Simulation summary

Compound; Space group; Theory; Volume [Å³/atom]; observed
rhombohedral AlZnAsSe; No. 160; r²SCAN+rVV10; 22.6; -
monoclinic MgV2O10P2; No. 14; r²SCAN+U; 11.3; -
orthorhombic Fe2Mo2V2Si5; No. 72; PBEsol; 12.4; -
rhombohedral Al3Ga5Se12; No. 160; r²SCAN+rVV10; 23.0; -
rhombohedral ScZnAgTe3; No. 160; r2SCAN; 29.1; -
tetragonal Os2RuZr6; No. 139; revTPSS; 18.8; -
SnGeO4; Cmmm; HSE06; 10.6; -
hexagonal Ag2O; No. 164; r²SCAN+rVV10; 13.9; Ag2O (Pn-3m): volume = 17.50 Å³/atom (diffraction)
MnGaN2; Pna21; r2SCAN; 11.5; -
triclinic V2HfHgO8; No. 2; r²SCAN+U; 11.3; -
monoclinic V4Al2O13; No. 12; r²SCAN+U; 11.1; -
triclinic Be4Ac3NdO10; No. 1; r2SCAN; 12.0; -
Ba3SrSi4; Pmm2; r2SCAN; 30.7; -
hexagonal Hf3GaN2; No. 194; r²SCAN+rVV10; 14.0; -
orthorhombic PdNiCs4SbP3; No. 38; r2SCAN; 33.3; -
tetragonal ReMo2Si; No. 131; PBEsol; 14.2; -
BiScO4; P2/c; r2SCAN; 12.6; -
orthorhombic V2CaO6; No. 31; HSE06; 13.0; -
Sb2OSeS; P-1; HSE06+D3; 21.6; -
orthorhombic AgTiO5As; No. 33; r²SCAN+rVV10; 13.5; -
tetragonal Zn5OS4; No. 82; r²SCAN+rVV10; 17.5; -
Cs2Cu2Mo3O12; P212121; r²SCAN+U; 17.0; -
triclinic Ga18CdP18S; No. 1; r²SCANh; 20.4; -
orthorhombic PbMgTe2O6; No. 19; r2SCAN; 16.4; -